Computed values

1. TiCr2 in Fd-3m, -0.5% uniaxial strain along [111]: PET-OMat-S (machine-learned potential) volume 13.4 Å³/atom; vs experiment: unstrained TiCr2 (P63/mmc): volume = 14.05 Å³/atom (diffraction)
2. BaPdSn in P63/mmc: DFT (PBEsol) formation energy -0.65 eV/atom